DFT results

According to PET-OMat-S (machine-learned potential), AlGaSc (I4/mmm) has an elastic constant C44 of 26.72 GPa, a Poisson's ratio (Hill average) of 0.290, a longitudinal speed of sound in a polycrystal of 5.662 km/s, a transverse speed of sound in a polycrystal of 3.081 km/s and an elastic Debye temperature of 386.5 K.

According to PET-OMAD-S (machine-learned potential), Br6InRbZn (P312) has an elastic constant C44 of 5.98 GPa, a Poisson's ratio (Hill average) of 0.311, a longitudinal speed of sound in a polycrystal of 2.511 km/s, a transverse speed of sound in a polycrystal of 1.316 km/s and an elastic Debye temperature of 135.0 K.

At the PET-OMat-S (machine-learned potential) level, Au5Sc (P-62m) shows an elastic constant C44 of 18.24 GPa, a Poisson's ratio (Hill average) of 0.416, a longitudinal speed of sound in a polycrystal of 3.087 km/s, a transverse speed of sound in a polycrystal of 1.171 km/s and an elastic Debye temperature of 150.1 K.

At the PET-OMat-S (machine-learned potential) level, Br6In2KSc (R3) shows an elastic constant C44 of 5.22 GPa, a Poisson's ratio (Hill average) of 0.378, a longitudinal speed of sound in a polycrystal of 2.138 km/s, a transverse speed of sound in a polycrystal of 0.946 km/s and an elastic Debye temperature of 94.67 K.

According to PET-OMat-S (machine-learned potential), TiTa3Nb2C3 (P3m1) has an elastic constant C44 of 66.47 GPa, a Poisson's ratio (Hill average) of 0.307, a longitudinal speed of sound in a polycrystal of 5.553 km/s, a transverse speed of sound in a polycrystal of 2.930 km/s and an elastic Debye temperature of 405.2 K.

At the PET-OMAD-S (machine-learned potential) level, In2Al2AsBi3 (P3m1) shows an elastic constant C44 of 12.71 GPa, a Poisson's ratio (Hill average) of 0.329, a longitudinal speed of sound in a polycrystal of 3.163 km/s, a transverse speed of sound in a polycrystal of 1.596 km/s and an elastic Debye temperature of 167.2 K.

At the MACE-MPA-0 (machine-learned potential) level, Bi2MgNa2Sr (P-4m2) shows an elastic constant C44 of 8.45 GPa, a Poisson's ratio (Hill average) of 0.298, a longitudinal speed of sound in a polycrystal of 2.674 km/s, a transverse speed of sound in a polycrystal of 1.435 km/s and an elastic Debye temperature of 146.7 K.

According to PET-OMAD-S (machine-learned potential), As5BGa2In2 (I-4m2) has an elastic constant C44 of 41.73 GPa, a Poisson's ratio (Hill average) of 0.285, a Vickers hardness (empirical estimate) of 5.102 GPa, a longitudinal speed of sound in a polycrystal of 4.516 km/s, a transverse speed of sound in a polycrystal of 2.475 km/s and an elastic Debye temperature of 290.1 K.

At the PET-OMat-S (machine-learned potential) level, FeNiZr4 (P4/mmm) shows an elastic constant C44 of 29.38 GPa, a Poisson's ratio (Hill average) of 0.360, a longitudinal speed of sound in a polycrystal of 4.699 km/s, a transverse speed of sound in a polycrystal of 2.200 km/s and an elastic Debye temperature of 279.5 K. Experiment gives Zr2Ni0.5Fe0.5 (alloy, I4/mcm) a Debye temperature of 232 K (calorimetric, T^3 term of low-temperature heat capacity in 9 T).

According to MACE-MPA-0 (machine-learned potential), As2BaLiSc (I-4m2) has an elastic constant C44 of 11.59 GPa, a Poisson's ratio (Hill average) of 0.312, a longitudinal speed of sound in a polycrystal of 3.862 km/s, a transverse speed of sound in a polycrystal of 2.020 km/s and an elastic Debye temperature of 229.5 K.

At the PET-OMAD-S (machine-learned potential) level, GeNb2 (P-62m) shows an elastic constant C44 of 79.66 GPa, a Poisson's ratio (Hill average) of 0.333, a longitudinal speed of sound in a polycrystal of 5.528 km/s, a transverse speed of sound in a polycrystal of 2.765 km/s and an elastic Debye temperature of 360.7 K.

At the SevenNet-0 (machine-learned potential) level, Ba3S4Sr (R-3m) shows an elastic constant C44 of 28.58 GPa, a Poisson's ratio (Hill average) of 0.271, a longitudinal speed of sound in a polycrystal of 4.209 km/s, a transverse speed of sound in a polycrystal of 2.360 km/s and an elastic Debye temperature of 246.1 K.

At the SevenNet-0 (machine-learned potential) level, CaPdO3 (P6322) shows an elastic constant C44 of 38.47 GPa, a Poisson's ratio (Hill average) of 0.339, a longitudinal speed of sound in a polycrystal of 5.407 km/s, a transverse speed of sound in a polycrystal of 2.671 km/s and an elastic Debye temperature of 371.2 K.

According to PET-OMat-S (machine-learned potential), InAl4N2As3 (R3m) has an elastic constant C44 of 31.98 GPa, a Poisson's ratio (Hill average) of 0.326, a Vickers hardness (empirical estimate) of 4.878 GPa, a longitudinal speed of sound in a polycrystal of 5.492 km/s, a transverse speed of sound in a polycrystal of 2.791 km/s and an elastic Debye temperature of 348.8 K.

According to DFT (PBEsol), AuCuHfIn (F-43m) has an elastic constant C44 of 66.36 GPa, a Poisson's ratio (Hill average) of 0.383, a longitudinal speed of sound in a polycrystal of 3.809 km/s, a transverse speed of sound in a polycrystal of 1.657 km/s and an elastic Debye temperature of 215.2 K.

According to DFT (PBEsol), CaCl6MgTl2 (R-3) has an elastic constant C44 of 6.22 GPa.

At the PET-OMAD-S (machine-learned potential) level, Ag3Ga2Sr (P6/mmm) shows an elastic constant C44 of 28.21 GPa, a Poisson's ratio (Hill average) of 0.321, a longitudinal speed of sound in a polycrystal of 3.680 km/s, a transverse speed of sound in a polycrystal of 1.889 km/s and an elastic Debye temperature of 231.8 K.

At the MACE-MPA-0 (machine-learned potential) level, Ca3SeTe2 (P-3m1) shows an elastic constant C44 of 30.50 GPa, a Poisson's ratio (Hill average) of 0.219, a longitudinal speed of sound in a polycrystal of 4.244 km/s, a transverse speed of sound in a polycrystal of 2.546 km/s and an elastic Debye temperature of 268.0 K.

At the SOGGA level, CaMgScIn (F-43m) shows an elastic constant C44 of 51.32 GPa, a Poisson's ratio (Hill average) of 0.237, a longitudinal speed of sound in a polycrystal of 4.841 km/s, a transverse speed of sound in a polycrystal of 2.842 km/s and an elastic Debye temperature of 323.1 K.

According to MACE-MPA-0 (machine-learned potential), CaGeO2S (P4mm) has an elastic constant C44 of 43.75 GPa, a Poisson's ratio (Hill average) of 0.248, a longitudinal speed of sound in a polycrystal of 6.606 km/s, a transverse speed of sound in a polycrystal of 3.824 km/s and an elastic Debye temperature of 508.9 K.

At the SevenNet-0 (machine-learned potential) level, AlNbNi2 (P4/mmm) shows an elastic constant C44 of 77.09 GPa, a Poisson's ratio (Hill average) of 0.380, a longitudinal speed of sound in a polycrystal of 5.826 km/s, a transverse speed of sound in a polycrystal of 2.562 km/s and an elastic Debye temperature of 365.4 K. Experimentally, AlNbNi2 (Heusler, Fm-3m) has a Debye temperature of 280 K.

At the PET-OMat-S (machine-learned potential) level, Al3PdSi2Y3 (P-62m) shows an elastic constant C44 of 80.24 GPa, a Poisson's ratio (Hill average) of 0.227, a longitudinal speed of sound in a polycrystal of 6.040 km/s, a transverse speed of sound in a polycrystal of 3.591 km/s and an elastic Debye temperature of 439.6 K.

At the HSE06 hybrid DFT level, LiCu2BiS4 (I-42m) shows an elastic constant C44 of 30.17 GPa, a highest zone-centre vibration of the computed cell of 379.1 cm⁻¹, an energy of mixing from Cu3BiS4 and Li3BiS4 in the I-42m structure of -0.583 meV/atom, a Poisson's ratio (Hill average) of 0.313, a longitudinal speed of sound in a polycrystal of 4.137 km/s and a transverse speed of sound in a polycrystal of 2.159 km/s.

At the PET-OMat-S (machine-learned potential) level, Sc8In (I4/mmm) shows an elastic constant C44 of 35.30 GPa, a Poisson's ratio (Hill average) of 0.309, a longitudinal speed of sound in a polycrystal of 4.882 km/s, a transverse speed of sound in a polycrystal of 2.567 km/s and an elastic Debye temperature of 295.6 K.